Simulation summary

With DFT-r2SCAN, we obtain for the (110) surface of CoNiCu (space group I4mm) (8.8 Å film) a DOS near E$_F$ (about ±0.2 eV) of 0.855 states/eV per atom, an electron spin polarization in an energy window around E$_F$ of -64.46 % and a highest spin magnetic moment among all atomic sites of 2.071 Bohr magnetons.
Calculations on the (0001) surface of bismuth-I (7.8 Å thick) with DFT (LDA) yield a DOS near E$_F$ (about ±0.2 eV) of 0.159 states/eV per atom.
Calculations on Zr2CO (space group P4/mmm) with DFT-PBE yield a DOS near E$_F$ (about ±0.2 eV) of 0.360 states/eV per atom and a Fermi-surface average of v$_F$ of 7.479 10⁵ m/s.
Calculations on AgAl3 (space group C2/m) with DFT-PBE yield a DOS near E$_F$ (about ±0.2 eV) of 0.320 states/eV per atom.
Calculations on the (001) surface of beta-tin (space group I4$_1$/amd, #141) (6.3 Å thick) with r²SCAN+rVV10 (remark: doubtful) yield a DOS near E$_F$ (about ±0.2 eV) of 0.544 states/eV per atom.
With DFT (LDA), we obtain for the (010) surface of PtGe2 (space group Pnnm) (15.5 Å film) a DOS near E$_F$ (about ±0.2 eV) of 0.454 states/eV per atom.
With DFT-PBEsol, we obtain for a (001)-oriented slab of WGeSi (~12 Å thick ({101} of the parent tetragonal lattice), outermost Ge replaced by Ti) a DOS near E$_F$ (about ±0.2 eV) of 0.724 states/eV per atom.
Calculations on the (100) surface of SrSi (space group Cmcm) (9.4 Å film) with DFT (LDA) yield a DOS near E$_F$ (about ±0.2 eV) of 0.670 states/eV per atom.
With DFT (LDA), we obtain for a 2D sheet of ZrTiSe$_4$ (space group P2/m, #10) (3L) (remark: doubtful) a DOS near E$_F$ (about ±0.2 eV) of 0.200 states/eV per atom.
Calculations on the (110) surface of VNbN$_2$ (space group Cmc2$_1$, #36) (11.8 Å thick) with DFT-PBEsol yield a DOS near E$_F$ (about ±0.2 eV) of 0.509 states/eV per atom.
With DFT (LDA), we obtain for CoCu (space group P-6m2) a DOS near E$_F$ (about ±0.2 eV) of 1.158 states/eV per atom, a Fermi-surface average of v$_F$ of 2.826 10⁵ m/s, an electron spin polarization in an energy window around E$_F$ of -64.04 % and a highest spin magnetic moment among all atomic sites of 1.416 Bohr magnetons.
Calculations on the (110) surface of AuInSn$_2$ (space group P4/mmm, #123) (4.8 Å thick) with DFT-PBE (remark: doubtful) yield a DOS near E$_F$ (about ±0.2 eV) of 0.499 states/eV per atom.
Calculations on a 2D sheet of TiZrNTe$_2$ (space group R3m, #160) (2L) with DFT (LDA) yield a DOS near E$_F$ (about ±0.2 eV) of 0.389 states/eV per atom.
Calculations on the (11$\bar{2}$0) surface of NbMoB$_4$ (space group P6/mmm, #191) (6.2 Å thick) with DFT-PBEsol yield a DOS near E$_F$ (about ±0.2 eV) of 0.261 states/eV per atom.
With optB86b-vdW, we obtain for the (110) surface of LiIn (space group Pm$\bar{3}$m, #221) (4.7 Å thick) a DOS near E$_F$ (about ±0.2 eV) of 0.328 states/eV per atom.
Calculations on IrNiCuAl$_3$ (space group P4mm, #99) with DFT-PBE yield a DOS near E$_F$ (about ±0.2 eV) of 0.243 states/eV per atom.
With DFT (LDA), we obtain for a 2D sheet of MoPI (space group P6$_3$mc, #186) (4L) a DOS near E$_F$ (about ±0.2 eV) of 0.376 states/eV per atom.
Calculations on the (110) surface of CsCl-type ScAg (14.6 Å thick) with DFT-PBE yield a DOS near E$_F$ (about ±0.2 eV) of 1.049 states/eV per atom.
Calculations on the (111) surface of CaF2-type cobalt disilicide (12.3 Å thick) with WC yield a DOS near E$_F$ (about ±0.2 eV) of 0.517 states/eV per atom.
With DFT-PBEsol, we obtain for the (100) surface of NiPt (space group C2/m) (4.4 Å film) a DOS near E$_F$ (about ±0.2 eV) of 1.916 states/eV per atom, an electron spin polarization in an energy window around E$_F$ of -70.06 % and a highest spin magnetic moment among all atomic sites of 0.884 Bohr magnetons.
Calculations on the (010) surface of TiIrO$_4$ (space group Cmmm, #65) (9.7 Å thick) with DFT-PBEsol yield a DOS near E$_F$ (about ±0.2 eV) of 0.516 states/eV per atom.
Calculations on PdAuSn$_8$ (space group C222, #21) with RPBE (remark: doubtful) yield a DOS near E$_F$ (about ±0.2 eV) of 0.437 states/eV per atom.
Calculations on Ta$_2$Co (space group I4/mcm, #140) with DFT (LDA) yield a DOS near E$_F$ (about ±0.2 eV) of 0.834 states/eV per atom.
With DFT-PBE, we obtain for a sheet of ZrSeTe (space group P3m1) (2 layers) a DOS near E$_F$ (about ±0.2 eV) of 0.243 states/eV per atom.
Calculations on the (11$\bar{2}$0) surface of NiAs-type PtSn (6.2 Å thick) with DFT-r2SCAN yield a DOS near E$_F$ (about ±0.2 eV) of 0.380 states/eV per atom.
Calculations on Heusler Ni$_2$MnIn with DFT-PBEsol yield a DOS near E$_F$ (about ±0.2 eV) of 0.666 states/eV per atom, a Fermi-surface average of v$_F$ of 4.566 10⁵ m/s, an electron spin polarization in an energy window around E$_F$ of -31.74 % and a highest spin magnetic moment among all atomic sites of 3.354 Bohr magnetons. As measured, it has an ordered moment of 3.7 μB (for Mn, 15 K, XMCD).
With PBEsol+SOC, we obtain for the (100) surface of LaIrSi3 (space group I4mm) (6.4 Å film) (remark: doubtful) a DOS near E$_F$ (about ±0.2 eV) of 0.370 states/eV per atom.
Calculations on the (110) surface of TiPdZn$_2$ (space group P4/mmm, #123) (8.5 Å thick) with DFT-PBEsol yield a DOS near E$_F$ (about ±0.2 eV) of 0.881 states/eV per atom.
With DFT-PBE, we obtain for the (001) surface of WMo (space group Imma, #74) (4.5 Å thick) (remark: doubtful) a DOS near E$_F$ (about ±0.2 eV) of 0.868 states/eV per atom.
Calculations on Zr$_2$NbN$_3$ (space group P$\bar{3}$m1, #164) with DFT-PBEsol yield a DOS near E$_F$ (about ±0.2 eV) of 0.362 states/eV per atom.
With DFT-PBE, we obtain for Hf$_4$PdCd (space group C2/m, #12) a DOS near E$_F$ (about ±0.2 eV) of 0.515 states/eV per atom.
With LDA+SOC, we obtain for HfTe2 (space group P-3m1) a DOS near E$_F$ (about ±0.2 eV) of 0.320 states/eV per atom and a Fermi-surface average of v$_F$ of 5.114 10⁵ m/s.